Calculated properties

According to PBE+D3(BJ), Bi3Se4 (R-3m) (uniaxially strained by +1.6% along [11-20]) has a volume per atom of 28 Å³/atom. Measurements on unstrained Bi3Se4 (R-3m) find a volume of 29.67 Å³/atom (diffraction).
According to DFT (PBEsol), CoVO4 (Cmmm) (ε_biax = -1% in the (010) plane) has a d_max from V to its first coordination shell of 1.876 Å and an out-of-plane strain ε_⊥ for the (010) orientation of 0.427 %.
At the DFT (PBE) level, PbGeSi14 (P-42m) shows a B_0 of 79 GPa.
At the DFT-LDA level, W2Mo2S7Se (P3m1) shows a hole conductivity effective mass (directional harmonic mean) of 0.858 m_0.
According to DFT (PBEsol), BiTe3 (R3m) has a lattice parameter along the a axis of 4.182 Å, a c-axis length of 24.94 Å, a D_calc of 7.806 g cm⁻³ and an average nearest-neighbor distance ⟨d_NN⟩ of 3.157 Å.
At the non-SCC DFTB (tight binding) level, orthorhombic tridymite (SiO2) (C2221) (ε_biax = +1.5% in the (001) plane) shows a volume per atom of 14 Å³/atom. In experiments on unstrained SiO2 (C2221), the volume is 15.08 Å³/atom (diffraction).
According to DFT (PBE), RuCo4Cu (C2/m) (+1.2% uniaxial strain along [100]) has an electronic density of states near the Fermi level (within about 0.2 eV) of 1.280 states/eV per atom, a spin polarization P close to the Fermi level of -34.87 %, a largest local magnetic moment (spin contribution) of 1.550 μ_B, an E(ε) − E(0) of 1.490 meV atom⁻¹ and a uniaxial stress (tension positive) of 3.384 GPa.
At the DFT (r2SCAN) level, Ca2CuNi2O5 (Cmmm) shows a largest local magnetic moment (spin contribution) of 1.390 μ_B.
At the SevenNet-0+D3(BJ) (machine-learned potential) level, InSbSe2Te (R3m) shows a c11 of 48.30 GPa, a c12 of 49.72 GPa, a c13 of 27.50 GPa, a c33 of 52.16 GPa and a c44 of 4.86 GPa.
At the WC level, MgZn2O3 (P3m1) shows a calculated direct gap E_g,dir of 1.194 eV. As measured, MgZn2O3 (alloy, P63mc) has a band gap of 3.99 eV (film, optical transmission).
According to rSCAN, LaNiGa2 (Cmmm) (at 9 GPa) has a calculated band gap E_g of 0.0 eV.
According to DFT (PBEsol), BaPbHf2O6 (P4/mmm) (-4.5% (001) biaxial strain, out-of-plane dimension fixed) (remark: doubtful) has an E(ε) − E(0) of 93.93 meV atom⁻¹.